Computed values

GeSiO4 (space group Cmmm) was studied in r2SCAN meta-GGA, where its atomic volume equals 9 Å³/atom.

SnCuO2 (space group P4mm, no. 99) was studied in PBE+D3(BJ), where its atomic volume equals 15 Å³/atom.

β-Ga2O3 was studied in GGA-PBEsol, where its atomic volume equals 11 Å³/atom. When it is measured, the volume is 10.44 Å³/atom (273 K, diffraction).

ordered TiSi0.5Ge0.5 (space group Pmmm, no. 47) was studied in GGA-PBE, where its atomic volume equals 15 Å³/atom.

Within r2SCAN meta-GGA, Cd6SeSTe4 (space group Cm, no. 8) is found to have an atomic volume of 32 Å³/atom.

half-Heusler YAuPb was studied in MACE-MPA-0 (machine-learned potential), where its atomic volume equals 27 Å³/atom. In the lab, it shows a volume of 25.39 Å³/atom (diffraction).

CdHg3Zn2Te6 (space group P1, no. 1) was studied in Stillinger-Weber (force field), where its atomic volume equals 32 Å³/atom.

In3ScO6 (space group R3, no. 146) was studied in GGA-PBEsol, where its atomic volume equals 12 Å³/atom.

Within GGA-PBEsol, BeZn2S2Se (space group P3m1) is found to have an atomic volume of 19 Å³/atom.

NbRuO4 (space group P21/c, no. 14) was studied in MACE-MPA-0 (machine-learned potential), where its atomic volume equals 11 Å³/atom.

Cd4S3O (space group Pm-3m, no. 221) was studied in MACE-MPA-0 (machine-learned potential), where its atomic volume equals 19 Å³/atom.

Within GGA-PBE, CaSnO3 (space group R-3, no. 148) is found to have an atomic volume of 14 Å³/atom. In the lab, it shows a volume of 13.29 Å³/atom (diffraction).

Ba3CaZn2N4 (space group Amm2) was studied in GGA-PBE, where its atomic volume equals 21 Å³/atom.

Si2GeO6 (space group C2, no. 5) was studied in GGA-PBEsol, where its atomic volume equals 13 Å³/atom.

Within GGA-PBEsol, YScInN3 (space group C2/m) is found to have an atomic volume of 13 Å³/atom.

ordered Mg0.25Zn0.75O (space group Pm, no. 6) was studied in SevenNet-l3i5 (machine-learned potential), where its atomic volume equals 12 Å³/atom.

Within rev-vdW-DF2, alpha-MoCl3 (space group C2/m) is found to have an atomic volume of 22 Å³/atom. Measurements on it find a volume of 22.22 Å³/atom (diffraction).

PbSiGe2 (space group P3m1, no. 156) was studied in GGA-PBEsol, where its atomic volume equals 26 Å³/atom.

Within PET-MAD-S 1.6 (machine-learned potential), beta-CuCl is found to have an atomic volume of 19 Å³/atom. As measured, it has a volume of 21.25 Å³/atom (diffraction).

YSc2Al2N5 (space group C2/m, no. 12) was studied in SevenNet-0 (machine-learned potential), where its atomic volume equals 11 Å³/atom.

Within PET-OMat-S (machine-learned potential), Mn2RuGe (space group Ama2, no. 40) is found to have an atomic volume of 13 Å³/atom.

ordered GaAlSi0.25Ge0.75O5 (space group P1, no. 1) was studied in r2SCAN meta-GGA, where its atomic volume equals 12 Å³/atom.

Within optB88-vdW, ordered Zn0.75Cd0.25S0.75Se0.25 (space group Cm, no. 8) is found to have an atomic volume of 23 Å³/atom.

Within GGA-PBEsol, PtSe (space group P42/m) is found to have an atomic volume of 19 Å³/atom.

Within DFT-LDA, Na2SrGeS4 (space group I-42m, no. 121) is found to have an atomic volume of 23 Å³/atom. When Na2SrGeS4 (R3c) is measured, the volume is 23.15 Å³/atom (296 K, diffraction).

Within RPBE, zinc blende Si0.5Ge0.5 is found to have an atomic volume of 23 Å³/atom.

MgSiO3 (space group C2/m, no. 12) was studied in GGA-PBE, where its atomic volume equals 9 Å³/atom. In the lab, MgSiO3 (Pbca) shows a volume of 10.39 Å³/atom (diffraction).

Within GGA-PBE, CaCdSn2O6 (space group R3) is found to have an atomic volume of 14 Å³/atom.

LaGd3Pt4Bi4 (space group P-43m, no. 215) was studied in SevenNet-0+D3(BJ) (machine-learned potential), where its atomic volume equals 26 Å³/atom.

TlAlF4 (space group P4/mmm, no. 123) was studied in r2SCAN meta-GGA, where its atomic volume equals 14 Å³/atom. When it is measured, the volume is 14.23 Å³/atom (diffraction).

ZnGeO3 (space group C2/m, no. 12) was studied in r2SCAN meta-GGA, where its atomic volume equals 10 Å³/atom.

Within GGA-PBE, CuPt3Al12 (space group Im-3m, no. 229) is found to have an atomic volume of 15 Å³/atom.